DFT results

crystal, space group, case, theory, formation energy [eV per atom], experimental value
cubic Laves phase Al₂La, -, -, r²SCAN, -0.5, "formation enthalpy = -150.7 kJ/mol, or -0.5206 eV/atom"
CuGaCl4, P-42c, -, r²SCAN, -1.1, -
orthorhombic RuNiSc, #74, -, r²SCAN, -0.4, -
hexagonal Ru₂B₄H, #187, spin-paired calculation, r²SCAN, 0.0, -
BaLa2C6, Fmmm, -, r2SCAN+rVV10, -0.2, -
tetragonal Al₂Pt₂Ba, #129, -, r²SCAN, -1.0, -
ferroelectric TaLiO₃, -, -, r2SCAN+rVV10, -3.0, "formation enthalpy = -1416 kJ/mol (rhombohedral, powder, 298 K, oxide melt solution calorimetry with thermochemical cycle)"
orthorhombic Ga₂Lu, #74, -, PBEsol, -0.6, -
cubic AlIr₆Rh, #225, -, r²SCAN, -0.2, -
tetragonal GaReMo₂W₆, #129, -, r²SCAN, 0.0, -
monoclinic Cu₂AgCsS₂, #12, -, r²SCAN, -0.6, -
orthorhombic Mg₄Ca₃Si₄, #71, -, LDA, -0.4, -